DFT results

tetragonal tripotassium vanadate (K3VO4) (space group I-42m, #121) by HSE06 hybrid DFT → calculated band gap 5.2 eV
Ga4Cr2O9 (space group P-3c1) by r2SCAN+U → calculated band gap 3.5 eV
CeIrSb (space group Pnma) by HSE06 hybrid DFT → calculated band gap 0.0 eV
monoclinic CsN3S2O4 (space group P2_1/c, #14) by HSE06 hybrid DFT → calculated band gap 4.0 eV
orthorhombic copper aluminum fluoride (Cu2AlF6) (space group Pnnm, #58) by r2SCAN meta-GGA → calculated band gap 0.1 eV
monoclinic potassium cadmium platinum oxide (K2CdPt2O6) (space group C2/m, #12) by r2SCAN meta-GGA → calculated band gap 1.9 eV
rhombohedral copper technetium chloride (Cu2TcCl6) (space group R-3, #148) by HSE06 hybrid DFT → calculated band gap 1.9 eV
Cu3O2(AsF6) (space group C2/m) by HSE06 hybrid DFT → calculated band gap 0.4 eV
wurtz-kesterite Ag2CdSnS4 by HSE06 hybrid DFT → calculated band gap 1.6 eV
Cs2HoYSe4 (space group P2/m) by HSE06 hybrid DFT (remark: 4f levels left out) → calculated band gap 2.6 eV
trigonal rubidium lead chromium chloride (RbPbCrCl6) (space group P312, #149) by HSE06 hybrid DFT → calculated band gap 3.4 eV
tetragonal BaAgTeF (space group P4/nmm, #129) by GW (G₀W₀@r2SCAN) → calculated band gap 2.8 eV
orthorhombic V6W5Ru intermetallic (space group Immm, #71) by r2SCAN meta-GGA → calculated band gap 0.0 eV
cubic gallium titanium telluride (GaTi4Te8) (space group F-43m, #216) by HSE06 hybrid DFT → calculated band gap 0.5 eV
monoclinic LuP5O14 (space group C2/c, #15) by HSE06 hybrid DFT → calculated band gap 7.5 eV
monoclinic lithium platinate (Li2PtO3) (space group C2/m, #12) by HSE06 hybrid DFT → calculated band gap 3.7 eV; vs experimental value: band gap 2.3 eV (UV-visible reflectance)